formula & space group & system & functional & remark & result & measured \\
\hline
Pb$_{5}$In$_{7}$ & Pmm2 & +2.25% biaxial strain in the (001) plane & SOGGA11 & - & density of states within about 0.4 eV of the Fermi level 0.505 states/eV per atom & - \\
PdMnTe & R3m & - & PBEsol & - & density of states within about 0.4 eV of the Fermi level 0.315 states/eV per atom; largest spin moment on one atom 4.076 μB & - \\
Bi$_{3}$CuAuCo & P$\bar{3}$m1 & - & SG4 & - & density of states within about 0.4 eV of the Fermi level 0.675 states/eV per atom & - \\
Al$_{2}$W$_{3}$Ti$_{3}$C$_{4}$ & P3m1 & +0.8% uniaxial strain along [0001] & r2SCAN & - & density of states within about 0.4 eV of the Fermi level 0.375 states/eV per atom; energy relative to the unstrained cell 0.762 meV/atom; uniaxial stress, positive in tension 2.559 GPa & - \\
Al$_{8}$Ga$_{4}$PtPdY$_{2}$ & I4/mmm & - & PBEsol & - & density of states within about 0.4 eV of the Fermi level 0.237 states/eV per atom & - \\
B$_{5}$AlP$_{5}$As & P3m1 & +3% uniaxial strain along [11-20], other dimensions held & PBEsol & - & density of states within about 0.4 eV of the Fermi level 0.084 states/eV per atom; energy relative to the unstrained cell 8.732 meV/atom; uniaxial stress, positive in tension 7.461 GPa & - \\
Ni$_{3}$CuNb$_{8}$ & C2/m & - & HSE06 & - & density of states within about 0.4 eV of the Fermi level 0.581 states/eV per atom & - \\
AgSb2F12 & P-1 & -1.6% biaxial strain in the (001) plane & HSE06+D3(BJ) & doubtful: the average over energy may be far from the value at the Fermi level itself, and can even change the other way & density of states within about 0.4 eV of the Fermi level 0.172 states/eV per atom & - \\
Mo$_{3}$NbS$_{2}$Se$_{6}$ & P3m1 & - & LDA & - & density of states within about 0.4 eV of the Fermi level 0.226 states/eV per atom & - \\
SnGaCa & P6$_{3}$/mmc & at 3 GPa & PBEsol & - & density of states within about 0.4 eV of the Fermi level 0.169 states/eV per atom & - \\
Ga$_{6}$Hg$_{2}$CdHf$_{3}$ & C2/m & at 12 GPa & OFR2 & - & density of states within about 0.4 eV of the Fermi level 0.287 states/eV per atom & - \\
VSn3Se5Te3 & P3m1 & - & HSE06 & - & density of states within about 0.4 eV of the Fermi level 0.270 states/eV per atom; spin polarisation near the Fermi level 13.05 %; largest spin moment on one atom 2.002 μB & - \\
Ni$_{3}$Pt$_{4}$Mn$_{2}$Fe$_{3}$ & P2/m & - & r2SCAN & doubtful & density of states within about 0.4 eV of the Fermi level 0.603 states/eV per atom; spin polarisation near the Fermi level -21.83 %; largest spin moment on one atom 3.691 μB & - \\
Hf2TiIrO8 & C2/m & -4.5% biaxial strain in the (001) plane, other dimensions held & r2SCAN & - & density of states within about 0.4 eV of the Fermi level 0.234 states/eV per atom; spin polarisation near the Fermi level -71.10 %; largest spin moment on one atom 0.632 μB; energy relative to the unstrained cell 84.77 meV/atom; mean in-plane stress, positive in tension -25.64 GPa & - \\
Pb$_{7}$Nb$_{10}$ & P$\bar{3}$1m & - & PBEsol & - & density of states within about 0.4 eV of the Fermi level 0.655 states/eV per atom; shear modulus (Hill average) 46.51 GPa; Young's modulus (Hill average) 123.1 GPa; elastic constant C11 192.1 GPa; elastic constant C12 107.5 GPa; elastic constant C13 85.36 GPa & - \\
RhPdBaGe$_{2}$ & F222 & - & SCAN & - & density of states within about 0.4 eV of the Fermi level 0.517 states/eV per atom & - \\
AuPtTaMg & I$\bar{4}$m2 & - & LDA & - & density of states within about 0.4 eV of the Fermi level 0.582 states/eV per atom & - \\
TiW$_{3}$Se$_{8}$ & P$\bar{6}$m2 & - & rev-vdW-DF2 & - & density of states within about 0.4 eV of the Fermi level 0.193 states/eV per atom & - \\
CrPdSe$_{4}$ & P2/m & spins alternating (010) planes & r2SCAN+rVV10 & - & density of states within about 0.4 eV of the Fermi level 0.418 states/eV per atom; largest spin moment on one atom 2.883 μB & - \\
VHfO$_{4}$ & P4/nmm & - & r2SCAN & - & density of states within about 0.4 eV of the Fermi level 0.207 states/eV per atom; spin polarisation near the Fermi level 98.07 %; largest spin moment on one atom 1.116 μB & - \\
FeF3 & Pm-3m & spins up-up-down-down & LDA (VWN) & - & density of states within about 0.4 eV of the Fermi level 0.410 states/eV per atom; largest spin moment on one atom 3.862 μB; energy relative to the parallel start -28.93 meV per Fe atom & FeF3 (pyrochlore, Fd-3m): ordered moment = 3.32 μB (for Fe, neutron diffraction) \\
PbCu$_{2}$BeTe$_{4}$ & Fmm2 & - & PBEsol & - & density of states within about 0.4 eV of the Fermi level 0.413 states/eV per atom; energy relative to the I-4 order -2.881 meV/atom & - \\
CoMnV$_{6}$ & Cmmm & +1.5% biaxial strain in the (010) plane & r2SCAN+rVV10 & - & density of states within about 0.4 eV of the Fermi level 0.874 states/eV per atom; energy relative to the unstrained cell 7.582 meV/atom; mean in-plane stress, positive in tension 6.442 GPa & - \\
InMgPd$_{8}$Pt$_{2}$Ge$_{2}$ & I4/mmm & +3.6% biaxial strain in the (001) plane & PBEsol & - & density of states within about 0.4 eV of the Fermi level 0.581 states/eV per atom; energy relative to the unstrained cell 18.09 meV/atom; mean in-plane stress, positive in tension 5.215 GPa & - \\
ScMn2Ga5 & I4/mmm & spins alternating (100) planes & r2SCAN & - & density of states within about 0.4 eV of the Fermi level 0.510 states/eV per atom; largest spin moment on one atom 3.233 μB & - \\
PdCu4 & P42/m & +2.4% biaxial strain in the (001) plane & PBEsol & - & density of states within about 0.4 eV of the Fermi level 0.310 states/eV per atom; energy relative to the unstrained cell 4.803 meV/atom; mean in-plane stress, positive in tension 2.411 GPa & - \\
Ni$_{3}$Pt$_{2}$CoGeSi$_{5}$ & Pmm2 & - & r2SCAN & - & density of states within about 0.4 eV of the Fermi level 0.269 states/eV per atom & - \\
Sr2W3O8 & C2/m & -3.6% biaxial strain in the (010) plane & r2SCAN & - & density of states within about 0.4 eV of the Fermi level 0.105 states/eV per atom; mean in-plane stress, positive in tension -11.28 GPa & - \\
Sc9Al3SO2 & P-3m1 & - & HSE06 & - & density of states within about 0.4 eV of the Fermi level 0.544 states/eV per atom; shear modulus (Hill average) 62.98 GPa; Young's modulus (Hill average) 156.1 GPa; elastic constant C11 180.6 GPa; elastic constant C12 57.66 GPa; elastic constant C13 60.92 GPa & - \\
NiPt & R$\bar{3}$m & spins ferromagnetic & r2SCAN & - & density of states within about 0.4 eV of the Fermi level 0.737 states/eV per atom; spin polarisation near the Fermi level -51.96 %; largest spin moment on one atom 0.934 μB & Ni0.5Pt0.5 (alloy, Fm-3m): ordered moment = 0.28 μB (for Ni, magnetic diffuse neutron scattering) \\
SnMnS$_{4}$ & P2/m & spins ferromagnetic & r2SCAN+rVV10 & - & density of states within about 0.4 eV of the Fermi level 0.092 states/eV per atom; spin polarisation near the Fermi level 27.98 %; largest spin moment on one atom 3.243 μB & - \\
WRh$_{2}$MnO$_{8}$ & Cmmm & -2.4% biaxial strain in the (100) plane & PBEsol & - & density of states within about 0.4 eV of the Fermi level 0.418 states/eV per atom; spin polarisation near the Fermi level 11.53 %; largest spin moment on one atom 2.190 μB; energy relative to the unstrained cell 24.28 meV/atom; mean in-plane stress, positive in tension -15.89 GPa & - \\